CdLi2SiSe2Te2 (C2); DFT-HSE06; V/N: 27.0 Å³ per atom
Zn2AcPN4 (I-42m); DFT-r2SCAN; unit-cell parameter a: 5.306 Å; lattice parameter c: 7.093 Å; ρ: 7.398 g/cm^3; average nearest-neighbor distance: 1.890 Å; average N nearest-neighbor distance: 1.664 Å
RbCdP (P-6m2); DFT-r2SCAN; V/N: 30.3 Å³ per atom
Ru2MoTi3 (Cmmm); optB88-vdW (remark: doubtful: it includes the strain energy of another functional's geometry); heat of formation: -0.55 eV per atom
BaSbAs (P21/m); DFT-HSE06; calculated electronic band gap: 0.00 eV
In2ZnS2Te2 (P1); DFT-PBEsol; heat of formation: -0.47 eV per atom
gallium orthotantalate (GaTaO4) (F-43m); DFT-r2SCAN (remark: doubtful); hole effective mass (harmonic mean over directions): 3.527 m_e
Al3GaN4 (R3m), biaxially strained by -2% in the (0001) plane; RS-DDH; calculated minimum direct band gap: 5.098 eV; vs measured: Al0.75Ga0.25N (alloy, wurtzite, P63mc): band gap 5.25 eV (film, 300 K, deep-UV photoluminescence)
ZrHfRu2 (Fm-3m); MACE-MPA-0 (machine-learned potential); V/N: 17.3 Å³ per atom
In5As4Sb (I-4); r2SCAN+rVV10 (remark: doubtful: it includes the strain energy of another functional's geometry); heat of formation: -0.32 eV per atom
LiTi2Sb3 (P-4m2); OFR2; calculated electronic band gap: 0.00 eV
CoZr5 (P4/mmm); DFT-HSE06; V/N: 20.6 Å³ per atom
CsRbCdZrO4 (I-4); DFT-PBEsol; mean high-frequency relative permittivity: 3.411; zero-frequency electronic refractive index (directional average): 1.847; optical birefringence (extraordinary minus ordinary): -0.028
ThSrF6 (R-3); DFT-PBEsol; Hill shear modulus: 16.61 GPa; E_VRH: 44.50 GPa; elastic stiffness constant C11: 70.07 GPa; elastic stiffness constant C12: 25.39 GPa; elastic stiffness constant C13: 43.13 GPa
Li2IBr (I-42d); vdW-DF-cx; Debye temperature from elastic constants: 132.9 K
NaCs2At3 (P-3m1); DFT-HSE06; unit-cell parameter a: 5.275 Å; lattice parameter c: 13.37 Å; ρ: 4.736 g/cm^3; average nearest-neighbor distance: 3.710 Å; mean separation ⟨d⟩ between sodium and its 6 closest neighbors: 3.493 Å
Cd3MgCa2Sb4 (Cm); PET-OMAD-S (machine-learned potential); transverse sound velocity vt of the polycrystalline aggregate: 1.978 km s⁻¹; Debye temperature from elastic constants: 216.8 K
Zn6S4SeTe (P3m1); PET-OMat-S (machine-learned potential); bulk modulus B0: 59 GPa
chalcopyrite magnesium silicon arsenide, (110)-plane biaxial strain: -3%, cell clamped out of plane; DFT-HSE06; calculated minimum direct band gap: 1.625 eV; vs measured: unstrained MgSiAs2 (I-42d): optical gap 1.83 eV (at an unstated temperature)
FeGa (Pm-3m); DFT-HSE06 (remark: doubtful: the run may have ended in a false, metastable or unconverged electronic or spin state); net magnetization: 1.43 μB per atom
ZrGe2O6 (P-31m), strained +2.25% in shear between [11-20] and [0001]; DFT-PBEsol; static dielectric constant: 22.5
CdTiTeO6 (P312); MS0; V/N: 12.5 Å³ per atom
RuSbAs (Pmn21); DFT-HSE06; bulk modulus B0: 152 GPa
PbCoRuO6 (P312), 6 GPa; DFT-r2SCAN; unit-cell parameter a: 4.960 Å; lattice parameter c: 4.577 Å; ρ: 7.886 g/cm^3; average nearest-neighbor distance: 1.910 Å; shortest center-to-vertex distance in the Co coordination polyhedron: 1.866 Å; longest Co bond length in the first coordination shell: 1.866 Å
Al4HgAs4Se (R3m); DFT-HSE06 (remark: without LO-TO splitting); top zone-centre optical mode: 396 cm^-1
beta-cristobalite silicon dioxide (I-42d), strained +1.2% in shear between [110] and [001]; DFT-HSE06; calculated minimum direct band gap: 7.705 eV; vs measured: unstrained SiO2 (P42/mnm): optical gap 8.75 eV (single crystal, 290 K, optical absorption threshold)
InVO4 (Cmcm), +0.8% uniaxial strain along [100]; DFT-PBEsol; strain energy per atom: 0.379 meV per atom; axial stress under uniaxial loading (tensile positive): 1.126 GPa
LaScNi2Ga2 (P-3m1), on the lattice of LaScNi2Sn2; DFT-HSE06 (remark: doubtful: a control may not isolate what it is meant to, or may not be quite as described); electronic density of states near the Fermi level (within about 0.2 eV): 0.443 states/eV per atom
ZrHgTe2 (R-3m); DFT-PBEsol; V/N: 28.3 Å³ per atom
NiPtTi2Ge2 (R3m); SevenNet-l3i5 (machine-learned potential); heat of formation: -0.80 eV per atom
ZnBaH2O2At2 (Cm); DFT-r2SCAN; electron effective mass: 0.30 m_e
Ni2BaSi (R-3m); DFT-r2SCAN; phonon-limited in-plane resistivity ρab at 300 K: 12.59 uOhm cm; c-axis electron-phonon resistivity at 300 K: 118.5 uOhm cm; λ: 0.397; electronic mean free path at T = 300 K: 6.091 nm